Task: estimate the PBE+D3(BJ) result for InAlSb₂ [P3m1].
Answer: atomic volume 32.2 Å3/atom

Q: What does PET-OMat-S (machine-learned potential) give for Cu₂InScO₄ [P3̄m1] (+0.75% biaxial strain in the (11-20) plane)?
A: The atomic volume is 13.7 Å3/atom.

Task: estimate the PBEsol result for NaAgIBr [R3m].
Answer: atomic volume 27.2 Å3/atom

Q: What does PET-MAD-S 1.6 (machine-learned potential) give for TaNbN2 [Imm2] (-1.5% biaxial strain in the (001) plane)?
A: The atomic volume is 10.6 Å3/atom.

Task: estimate the PBE+U result for GdYFe₂O₆ [Pmc2₁].
Answer: atomic volume 11.7 Å3/atom

Q: What does Tersoff (force field) give for Ge₇Si₅ [Cm] (-3.6% biaxial strain in the (001) plane)?
A: The atomic volume is 20.5 Å3/atom.

Task: estimate the GFN1-xTB (tight binding) result for Ag₂Cl₃ [R3̄c].
Answer: atomic volume 23.4 Å3/atom

When unstrained AgCl (Fm-3m) is measured, the volume is 21.33 Å³/atom (diffraction).
Task: estimate the LDA result for rock-salt AgCl [Fm-3m] (+2% biaxial strain in the (001) plane).
Answer: atomic volume 19.6 Å3/atom

Q: What does PBEsol give for Mg₂ZnHgSTe₃ [Pmm2] (+1% biaxial strain in the (001) plane)?
A: The atomic volume is 29.5 Å3/atom.

Q: What does GFN1-xTB (tight binding) give for InGa₂As₃ [Imm2] (+4.5% uniaxial strain along [001])?
A: The atomic volume is 24.7 Å3/atom.

Task: estimate the CHGNet 0.3.0 (machine-learned potential) result for MgCdZn₄O₆ [P3m1].
Answer: atomic volume 13.1 Å3/atom

Q: What does PBEsol give for CrTaC₂ [P4/mmm]?
A: The atomic volume is 10.0 Å3/atom.

Experimentally, unstrained SnS (Pnma) has a volume of 24.31 Å³/atom (diffraction).
Q: What does rev-vdW-DF2 give for alpha-SnS (-0.5% uniaxial strain along [001])?
A: The atomic volume is 24.6 Å3/atom.

Measurements on Cu2SnS3 (Cc) find a volume of 20.06 Å³/atom (293 K, diffraction).
Task: estimate the PET-OMAD-S (machine-learned potential) result for Cu₂SnS₃ [Cm] (Cm order).
Answer: atomic volume 19.6 Å3/atom

Q: What does Stillinger-Weber (force field) give for Zn3HgSe4 [Pm]?
A: The atomic volume is 24.0 Å3/atom.

When CuGaS2 (I-42d) is measured, the volume is 18.75 Å³/atom (diffraction).
Q: What does PET-MAD-S 1.6 (machine-learned potential) give for chalcopyrite CuGaS₂?
A: The atomic volume is 18.6 Å3/atom.

Task: estimate the SCAN result for Ta4VN5 [P-6m2] (+0.8% biaxial strain in the (0001) plane).
Answer: atomic volume 10.4 Å3/atom

Q: What does rVV10 give for InSnPBr [R3m]?
A: The atomic volume is 28.0 Å3/atom.

Q: What does MACE-MPA-0 (machine-learned potential) give for GaAl₂BSb₄ [Pmm2]?
A: The atomic volume is 26.8 Å3/atom.

Q: What does PBEsol give for NbTi₂TaSi₄ [Pmmm] (at 16 GPa)?
A: The atomic volume is 13.7 Å3/atom.

Task: estimate the EAM (force field) result for Fe₂Co₃Ni₃ [Fmmm] (-1.5% uniaxial strain along [010]).
Answer: atomic volume 11.2 Å3/atom

Task: estimate the r2SCAN+rVV10 result for Cd₃SeTe₂ [Imm2] (-1.5% biaxial strain in the (010) plane).
Answer: atomic volume 32.1 Å3/atom

Task: estimate the GFN1-xTB (tight binding) result for Al₃PAs₂ [Imm2].
Answer: atomic volume 21.5 Å3/atom

Task: estimate the revPBE result for PbZnSeTe [R3m] (remark: doubtful: it relaxed to a cell whose proportions differ from the given one's by over 8%).
Answer: atomic volume 33.6 Å3/atom